Calculated properties

Q: What does HSE06@PBE give for barium disilicide (BaSi$_{2}$) (No. 62)?
A: The calculated band gap is 1.2 eV.
Experimentally, BaSi2 (Pnma) has a band gap of 1.3 eV.

Q: What does rSCAN give for Sn3Se2Te (P-3m1)?
A: The bulk modulus is 50 GPa.

Task: estimate the PET-OMat-S (machine-learned potential) result for Ru9Rh (P-6m2) (-1.2% biaxial strain in the (0001) plane).
Answer: energy relative to the unstrained cell 7.809 meV/atom and mean in-plane stress, positive in tension -7.704 GPa

Q: What does LDA give for AlBP$_{2}$ (No. 12) (-1% strain applied along the [010] axis)?
A: The density of states within about 0.4 eV of the Fermi level is 0.089 states/eV per atom.

Task: estimate the PBE result for NaCl-type barium selenide.
Answer: mean electronic relative permittivity 5.298, long-wavelength refractive index (mean over directions) 2.302 and birefringence (extraordinary less ordinary index) 0.000
As measured, BaSe (Fm-3m) has an electronic permittivity of 4.9 (rock-salt) and a refractive index of 2.268 (B1, at 589 nm).

Task: estimate the r2SCAN result for Ti$_{2}$PbSrO$_{6}$ (No. 123) ((001) biaxial strain, ε$_{∥}$ = -3%, ε$_{⊥}$ = 0).
Answer: calculated band gap 2.2 eV
In the lab, Pb0.5Sr0.5TiO3 (alloy) shows an optical gap of 3.55 eV (film).

Q: What does GW (G0W0 from PBE) give for alumina (Al$_{2}$O$_{3}$) (No. 160) (ε$_{biax}$ = +1.5% in the (0001) plane)?
A: The calculated smallest direct gap is 6.348 eV.
As measured, unstrained Al2O3 (sapphire, R-3c) has a band gap of 8.86 eV (perpendicular orientation).

Task: estimate the SevenNet-l3i5 (machine-learned potential) result for an atomically thin sheet of Al₄TeSeS₂ (remark: without LO-TO splitting).
Answer: highest zone-center phonon frequency 512 cm-1

Task: estimate the r2SCAN result for Zr$_{2}$Hf$_{2}$C$_{3}$N (No. 160) (remark: doubtful: it includes the strain energy of another functional's geometry).
Answer: formation energy -1.4 eV/atom

Task: estimate the PBEsol result for C15b Ni$_{5}$Hf (under 10 GPa).
Answer: net magnetic moment 0.0 μB/atom

Q: What does HSE06@PBE give for ZrO2 (P42/nmc) (-1.5% biaxial strain in the (001) plane)?
A: The calculated smallest direct gap is 6.301 eV.
In experiments on ZrO2 (tetragonal, P42/nmc), the smallest direct gap is 5.87 eV (film, nanostructure, 5 nm layers in Al2O3 nanolaminate, Al2O3 absorption subtracted, optical transmission and reflection).

Q: What does PBE give for MgBaF$_{2}$Br$_{2}$ (No. 8) (remark: doubtful)?
A: The hole mass (harmonic mean over directions) is 1.188 m_e.

Task: estimate the PET-OMat-S+D3(BJ) (machine-learned potential) result for Zn7S4Se3 (R3m) (R3m order with 14% unlike pairs).
Answer: energy relative to the R3m order with 29% unlike pairs -0.308 meV/atom

Q: What does PBE give for 2H-SiC (P63mc) (+2% biaxial strain in the (0001) plane)?
A: The volume is 11 Å³/atom.
In experiments on unstrained SiC (P63mc), the volume is 10.34 Å³/atom (diffraction).

Task: estimate the LDA result for 1T-tin diselenide (No. 164) (ε$_{biax}$ = -0.5% in the (0001) plane).
Answer: calculated smallest direct gap 0.738 eV
In the lab, unstrained SnSe2 (CdI2 type, P-3m1) shows a smallest direct gap of 1.62 eV (single crystal, 300 K, forbidden direct transitions, optical absorption edge).

Task: estimate the PBEsol result for AuCuGa2O4 (P-6m2) (at 3 GPa).
Answer: calculated band gap 0.3 eV

Task: estimate the PBE result for Ti$_{2}$LuScO$_{6}$ (No. 164) ((10$\bar{1}$0) biaxial strain, ε$_{∥}$ = +2.4%, ε$_{⊥}$ = 0).
Answer: net magnetic moment 0.1 μB/atom

Q: What does PET-MAD-S 1.6 (machine-learned potential) give for InTl$_{2}$I$_{3}$ (No. 65)?
A: The volume is 38 Å³/atom.

Task: estimate the PET-OMat-S (machine-learned potential) result for Ge2Si (C2/m) (at 8 GPa).
Answer: volume 20 Å³/atom

Task: estimate the SevenNet-l3i5 (machine-learned potential) result for SnSi$_{4}$Ge$_{5}$ (No. 8) (+1.5% strain applied along the [001] axis).
Answer: volume 23 Å³/atom

Task: estimate the PBE+U result for TaNb2VO10 (Pm) (at 1.5 GPa).
Answer: hole mass (harmonic mean over directions) 2.210 m_e

Task: estimate the SCAN result for W$_{2}$TiHfSi$_{4}$ (No. 25).
Answer: density of states within about 0.2 eV of the Fermi level 0.441 states/eV per atom

Task: estimate the PBE result for LiSbS$_{2}$ (No. 164).
Answer: volume 21 Å³/atom

Q: What does PBEsol give for TiVCN (P3m1) (on the lattice of TiNbCN)?
A: The net magnetic moment is 0.2 μB/atom.

Task: estimate the LDA result for Pb$_{3}$TiO$_{6}$ (No. 123).
Answer: formation energy -1.8 eV/atom

Q: What does LDA give for Al$_{3}$As$_{2}$Sb (No. 119) (ε$_{biax}$ = -2% in the (001) plane)?
A: The energy relative to the unstrained cell is 6.598 meV/atom and the mean in-plane stress, positive in tension is -2.232 GPa.

Q: What does PBE give for CrMo$_{2}$Sc (No. 10) (ε$_{biax}$ = +1% in the (100) plane)?
A: The calculated band gap is 0.0 eV.

Q: What does SevenNet-0+D3(BJ) (machine-learned potential) give for GaBaLiF$_{6}$ (No. 163)?
A: The formation energy is -3.2 eV/atom.

Q: What does r2SCAN give for Ti2NbVN4 (Pmmm) (-2% biaxial strain in the (001) plane)?
A: The volume is 9 Å³/atom.

Q: What does LDA give for beta-InSe (P63/mmc) (+1.6% biaxial strain in the (0001) plane, other dimensions held) (remark: without LO-TO splitting)?
A: The highest zone-center phonon frequency is 222 cm-1.
Experiment gives unstrained InSe (P63/mmc) a highest zone-centre phonon of 227 cm⁻¹ (micro-Raman at room temperature).

Task: estimate the r2SCAN result for SnAg (No. 187) (cell parameters taken from AgAl).
Answer: density of states within about 0.2 eV of the Fermi level 0.317 states/eV per atom and mean Fermi velocity 13.84 10⁵ m/s

Task: estimate the PBE result for SrGeN$_{2}$ (No. 129).
Answer: density 5.426 g/cm³, mean distance to the nearest neighbour 2.065 Å, lattice constant a 3.826 Å, lattice constant c 7.874 Å and mean distance from the Ge site to its 5 nearest neighbours 2.024 Å